First-principles data

Si<sub>2</sub>N (#136)
functional: DFT (PBEsol)
remark: without LO-TO splitting
highest phonon wavenumber at q = 0 (without LO–TO splitting): 1193 cm^-1

α-Sn (#227), uniaxial strain ∥ [111]: +2%, transverse dimensions constant
functional: PET-OMat-S (machine-learned potential)
remark: without LO-TO splitting
highest phonon wavenumber at q = 0 (without LO–TO splitting): 174 cm^-1
measured: Sn (diamond cubic (alpha-Sn), Fd-3m): highest zone-centre phonon 198 cm⁻¹ (film, 300 K, Raman spectroscopy)